According to AM05, HfGeO4 [Pmmn] has a directionally averaged hole effective mass (harmonic mean) of 1.676 m₀.
According to PBE+D3(BJ), SnCdS2 [Cm] (remark: without LO-TO splitting) has a highest phonon wavenumber at q = 0 (without LO–TO splitting) of 276 cm⁻¹.
According to DFT-PBE, WRhCd2 [Fm-3m] (on the lattice of MnRhCd2) has a ⟨dNN⟩ of 2.816 Å and a W-site bond length averaged over the 8 nearest neighbours of 2.816 Å.
At the DFT-r2SCAN level, NbO2 [C2/m] shows a N(E) within ~0.4 eV of EF of 0.268 states/eV per atom.
According to SevenNet-l3i5 (machine-learned potential), HfTiTa2N4 [P2/m] (remark: without LO-TO splitting) has a highest phonon wavenumber at q = 0 (without LO–TO splitting) of 536 cm⁻¹.
According to PET-MAD-S 1.6 (machine-learned potential), BAlP2 [P3m1] has a volume of 15.9 Å3/atom.
At the PBE0@PBE level, MoOS [F-43m] (under +5.4% shear between [001] and [110]) shows a net magnetization of 0.67 μB per atom.
At the MACE-MPA-0 (machine-learned potential) level, LaLu2TiO6 [P3m1] (remark: without LO-TO splitting) shows a highest phonon wavenumber at q = 0 (without LO–TO splitting) of 535 cm⁻¹.
According to DFT-PBEsol, FeCoB2 [Pmn21] (-3% uniaxial strain along [010]) has a distance from Fe to its farthest first-shell neighbor of 2.130 Å and a mean transverse normal strain of 1.004 %.
At the DFT-PBE level, GeZrO4 [P2_1/c] shows a volume of 11.4 Å3/atom. Measurements on GeZrO4 (I41/a) find a volume of 10.41 Å³/atom (diffraction).
According to GW (G0W0@LDA), HCl [I4mm] (at 2 GPa) has a calculated minimum direct band gap of 8.297 eV.
At the LAK level, cubic CaTiO3 [Pm-3m] (at 6 GPa) (remark: doubtful) shows a directionally averaged hole effective mass (harmonic mean) of 1.154 m₀.